First-principles data

| Formula | Space group | Case | Functional | Lowest optical phonon at Γ (negative if imaginary) by HSE06 [cm⁻¹] | Highest phonon at Γ without the LO shift by HSE06 [cm⁻¹] | Lowest phonon among the waves that double the cell (negative if imaginary) by HSE06 [cm⁻¹] | Most imaginary phonon (negative, or 0 if there is none) by HSE06 [cm⁻¹] | Top of the phonon spectrum by HSE06 [cm⁻¹] | Mean phonon frequency by HSE06 [cm⁻¹] | measured |
|---|---|---|---|---|---|---|---|---|---|---|
| MgWO4 | F-43m, No. 216 | element: Mg | harmonic phonons in HSE06 (as a correction to r²SCAN's) | 56 | 1064 | 16 | 0 | 1066 | 395 | MgWO4 (P2/c): highest zone-centre phonon 917 cm⁻¹ (Raman spectroscopy) |